Crystal	Symmetry	Case	Method	Remark	WF [eV]	measured
intermetallic AgCu9	C2/m, monoclinic	(100) surface plane, 4.0 Å film	r²SCAN+D4	-	4.29	-
intermetallic Au4InGa2	R-3m, rhombohedral	(10-11) surface plane, 10.9 Å film	LDA	-	4.72	-
indium manganese zirconium sulfide (In2MnZr2S6)	C2/m, monoclinic	(010) surface plane, 5.4 Å film	AM05	not the ground state	4.15	-
intermetallic LaYAu4	P4/mmm, tetragonal	(110) surface plane, 10.6 Å film	r2SCAN	-	3.30	-
Rh2AsSb	P21/c, monoclinic	(001) surface plane, 5.8 Å film	EV93	-	4.22	-
intermetallic Ti5Zn2Al	I4/mmm, tetragonal	(100) surface plane, 5.9 Å film	PBEsol	-	3.91	-
lanthanum rhodium aluminum germanide (La3RhAl3Ge2)	P-62m, hexagonal	(10-10) surface plane, 18.7 Å film	r2SCAN	-	2.60	-
platinum nickel boride (PtNi2B)	Cmcm, orthorhombic	(001) surface plane, 10.5 Å film	HSE06	-	4.32	-
CoPt2Pd	R-3m	(11-20) surface, 8.1 Å film	HSE06	-	4.76	-
intermetallic Fe2Al	I41/amd, tetragonal	(001) surface plane, 11.2 Å film	PBEsol	-	4.47	-
intermetallic Y3Au4Ga2	C2/m, monoclinic	(010) surface plane, 9.0 Å film	LDA	-	4.27	-
Ba2PtAs2	C2/m	(010) surface, 6.4 Å film	vdW-DF3-opt1	-	3.22	-
intermetallic LaAuCu2	R3m, rhombohedral	(11-20) surface plane, 8.6 Å film	r2SCAN	-	3.63	-
CsCO3	R-3c, rhombohedral	(11-20) surface plane, 5.9 Å film	PBEsol+D3	-	5.38	-
SrPd2In	P63/mmc	(11-20) surface, 9.2 Å film	optB88-vdW	-	3.29	-
intermetallic Hf5Zn	P4/mmm, tetragonal	(110) surface plane, 8.9 Å film	r²SCAN+D3(BJ)	-	4.11	-
intermetallic MgPt5Zn4	P4/mmm, tetragonal	(110) surface plane, 8.1 Å film	HSE06	-	4.41	-
V (vanadium)	Pm-3n, cubic	(001) surface plane, 8.9 Å film	PBEsol	-	4.36	V (Im-3m): work function = 4.3 eV
intermetallic Ti3WRu4	R-3m, rhombohedral	(11-20) surface plane, 6.5 Å film	HSE12s	-	4.71	-
Au3ZnSn3	R-3	(11-20) surface, 7.9 Å film	OFR2	-	4.28	-
Ta4Mo3	R-3m	(0001) surface, 6.5 Å film	HSE06	-	3.76	-
Pt3Te2	R32	(10-11) surface, 14.1 Å film	SCAN+rVV10	-	4.61	-
titanium niobium carbide (TiNb4C4)	I4/m, tetragonal	(001) surface plane, 4.4 Å film	vdW-DF3-opt1	-	3.67	-
intermetallic Fe2Co2PtNi	P-3m1, trigonal	(10-10) surface plane, 3.5 Å film	BEEF-vdW	-	4.33	-
CaYRh4Sn2	P-6m2	(11-20) surface, 8.9 Å film	r²SCAN+SOC	-	3.94	-
Fe3Al (triiron aluminide)	P63/mmc, hexagonal	(0001) surface plane, 10.3 Å film	r2SCAN	-	4.91	-
indium aluminum nitride (In2AlN3)	P-3m1, trigonal	(10-10) surface plane, 13.6 Å film	BLYP	-	4.74	-
NbWS2Te2	Cm, monoclinic	sheet, 2 layers	r²SCAN+D3(BJ)-ATM	doubtful	5.09	-
intermetallic PtPd4Bi	C2/m, monoclinic	(010) surface plane, 8.5 Å film	PBEsol	-	4.87	-
intermetallic Ag4Al	I4/m, tetragonal	(101) surface plane, 10.2 Å film	LDA	-	4.61	-
intermetallic MnIr2Al4	-	(0001) film, about 13 Å thick (on the ordered crystal's own axes), with Sn for the outermost Al	PBEsol	-	4.46	-
Ni3GaTe2	-	sheet	rev-vdW-DF2	-	4.44	-